[PBE] TaTiN2 in R-3m, rhombohedral: Debye temperature from elastic constants = 601.8 K
[PET-MAD-S 1.6 (machine-learned potential)] ordered Si0.5Ge0.5 in Cm, monoclinic: Debye temperature from elastic constants = 415.6 K
[PBEsol] Co in Fm-3m: Debye temperature from elastic constants = 540.8 K [lab value: Debye temperature 410 K (cubic)]
[PET-OMat-S (machine-learned potential)] Ga6PNAs4 in Pmm2, orthorhombic: Debye temperature from elastic constants = 349.4 K
[PBEsol] InBP2 in P-4m2, tetragonal: Debye temperature from elastic constants = 417.4 K
[PBEsol] GeZrO4 in Pc, monoclinic: Debye temperature from elastic constants = 578.9 K
[PBEsol] VThB4 in Cmmm, orthorhombic: Debye temperature from elastic constants = 711.4 K
[PET-MAD-S 1.6 (machine-learned potential)] In4Ga2P3As3 in Cm: Debye temperature from elastic constants = 290.8 K
[PBEsol] MoP in I41md, tetragonal: Debye temperature from elastic constants = 553.4 K [lab value: MoP (hexagonal WC-type, P-6m2): Debye temperature 573 K (single crystal, calorimetric, specific heat)]
[PBEsol] TaLaBa2O6 in C2/m, monoclinic: Debye temperature from elastic constants = 329.6 K
[LDA] InGaPSb in Pmm2, orthorhombic: Debye temperature from elastic constants = 274.9 K
[PBE] Ni: Debye temperature from elastic constants = 495.8 K [lab value: Debye temperature 441 K (calorimetric, limit at 0 K)]
[PBEsol] Ge6SeTe5 in Cm: Debye temperature from elastic constants = 255.5 K
[r2SCAN] Cd5BeS3Se3 in P3m1: Debye temperature from elastic constants = 209.7 K
[WC] FeRuS4 in P2/m, monoclinic: Debye temperature from elastic constants = 639.0 K
[PET-OMat-S+D3(BJ) (machine-learned potential)] AlGa4In2P7 in Imm2, orthorhombic: Debye temperature from elastic constants = 380.2 K
[PET-OMAD-S (machine-learned potential)] GaIn3N3As in Amm2, orthorhombic: Debye temperature from elastic constants = 324.5 K
[PBE] NbTaN2 in P-3m1: Debye temperature from elastic constants = 611.4 K
[PBEsol] NiAs-type PtSb, started as P63/mmc: Debye temperature from elastic constants = 204.6 K
[PBE] V4CN3 in Cmmm, orthorhombic: Debye temperature from elastic constants = 833.5 K
[r2SCAN] B2PAs in P-4m2, tetragonal: Debye temperature from elastic constants = 850.1 K
[PBE] Cd5S2SeTe2 in I-4m2, tetragonal: Debye temperature from elastic constants = 181.3 K
[PBE] HfZrN2 in P4/mmm: Debye temperature from elastic constants = 556.6 K
[AM05+U] GaScCu2O4 in P-3m1, trigonal: Debye temperature from elastic constants = 438.0 K